Crystal	Symmetry	Case	Method	Remark	Result	experiment
CoNiFeCu	Pmm2	-1.5% biaxial strain in the (001) plane	DFT-PBEsol	-	volume 10.6 Å3/atom	-
Cu8Ge	I4/mmm	-0.5% biaxial strain in the (001) plane	DFT-r2SCAN	-	lattice strain Δd/d_0 of the (001) planes 0.650 %	-
Al2Si2TeSe	P2/m	-	r²SCAN+rVV10	-	volume 25.4 Å3/atom	-
BaNa2GeSSe3	P1	-	LAK	-	directionally averaged hole effective mass (harmonic mean) 1.111 m0	-
Sr2Cd2As3	C2/m	-	SevenNet-l3i5 (machine-learned potential)	-	modulus of rigidity (Hill average) 20.10 GPa; aggregate Young's modulus Y (VRH) 51.94 GPa; Poisson's ratio (Voigt–Reuss–Hill average) 0.292; speed of sound (longitudinal, polycrystalline) 3.536 km s⁻¹; S-wave velocity of the polycrystalline material 1.916 km s⁻¹; Debye characteristic temperature from elastic data 212.0 K	-
LiTaO2	P-6m2	-	SCAN	doubtful: it includes the strain energy of another functional's geometry	energy relative to the ordered P63/mmc structure 653.3 meV atom⁻¹	-
SrLaAgSe3	C2/m	+1.5% biaxial strain in the (010) plane	DFT-HSE06	-	maximum distance from Ag to its first-shell neighbors 2.792 Å; lattice strain Δd/d_0 of the (010) planes -0.915 %	-
V3PdN	Pm-3m	-	DFT-PBEsol	-	lowest zone-centre optic mode frequency (negative when imaginary) 165.2 cm⁻¹	-
AuVS2	R-3m	at 20 GPa	v2-sregTM	-	electronic DOS in a window of about ±0.2 eV centered on the Fermi energy 0.372 states/eV per atom; mean Fermi velocity ⟨v_F⟩ 4.091 10⁵ m/s	-
1T-hafnium diselenide	-	-	evGW@r²SCAN	-	calculated VBM–CBM gap 1.57 eV	band gap = 1.1 eV
nitrogen	Immm	-	HSE06+D3	-	unit-cell parameter b 4.666 Å; mass density 1.093 g/cm3; mean NN distance 1.102 Å; shortest N–X distance (X in the first shell) 1.102 Å; maximum distance from N to its first-shell neighbors 1.102 Å	N2 (solid): density = 1 g/cm³
Zn2SSe	P3m1	-	DFT-HSE06	-	calculated VBM–CBM gap 2.43 eV	-
anti-CdI2-type dititanium oxide	P-3m1	-	mBEEF	-	volume 12.2 Å3/atom	-
InGa2BP4	P-4m2	-	N12-SX	-	calculated VBM–CBM gap 1.33 eV	-
CO2	R-3c	at 4 GPa	HSE06+D3	-	ΔV/V_0 -22.17 %	-
bcc argon	-	at 4 GPa	HSE06+D3	-	volume 27.5 Å3/atom	-
SbGaO3	Pnma	-	DFT (LDA)	doubtful: it includes the strain energy of another functional's geometry	formation energy -1.73 eV atom⁻¹	-
nickel metaborate	C2/c	spins up-down-up-down	DFT-HSE06	-	net spin moment 0.00 μ_B/atom	-
NbSn2	Fddd	-	DFT-r2SCAN	-	volume 22.5 Å3/atom	volume = 22.19 Å³/atom (diffraction)
MgAuP	P63/mmc	-	sX-LDA	-	electronic DOS in a window of about ±0.2 eV centered on the Fermi energy 0.125 states/eV per atom	-
VPt3Zn2	P4/mmm	+1.6% biaxial strain in the (001) plane, other dimensions held	OFR2	-	electronic DOS in a window of about ±0.2 eV centered on the Fermi energy 0.560 states/eV per atom	-
Li2SnGeS4	Cm	-	DFT-HSE06	-	cell parameter a 8.301 Å; unit-cell parameter b 9.168 Å; unit cell dimension c 5.950 Å; mass density 3.208 g/cm3; mean NN distance 2.334 Å; β (conventional cell) 130.3 degrees	-
SnSbSe2	P21/m	-	TPSS	-	calculated VBM–CBM gap 0.00 eV	-
PtTl2F6	P-3m1	-	BEEF-vdW	without LO-TO splitting	ω_max(Γ) 525 cm⁻¹	-
Ca2CuF8	C2/m	+1% biaxial strain in the (010) plane	DFT-PBEsol	-	net spin moment 0.09 μ_B/atom	-
PbMg2ZnTe4	Pmm2	-	GLLB-SC	-	electron effective mass 0.55 m0	-
Hg3Zn2S5	Cm	-	PET-OMat-S (machine-learned potential)	-	lowest zone-centre optic mode frequency (negative when imaginary) 27.71 cm⁻¹	-
Ga4B2N4AsP	Cm	-	DFT-HSE06	-	calculated minimum direct band gap 2.009 eV	-
Mg2Sc2Au	I4/mmm	-	DFT-PBEsol	-	electronic DOS in a window of about ±0.2 eV centered on the Fermi energy 0.977 states/eV per atom; modulus of rigidity (Hill average) 33.47 GPa; aggregate Young's modulus Y (VRH) 84.65 GPa; stiffness matrix element C11 92.24 GPa; stiffness matrix element C12 46.80 GPa; stiffness matrix element C13 47.34 GPa	-
Mg2Hg2Zn3CuS8	Pm	-	PET-OMAD-S (machine-learned potential)	-	lowest zone-centre optic mode frequency (negative when imaginary) 21.53 cm⁻¹	-
CaLa3Ni2Si2	P1	-	DFT-r2SCAN	-	formation energy -0.54 eV atom⁻¹	-
NiV2Ge2	C2/m	-	SevenNet-l3i5 (machine-learned potential)	-	volume 13.7 Å3/atom	-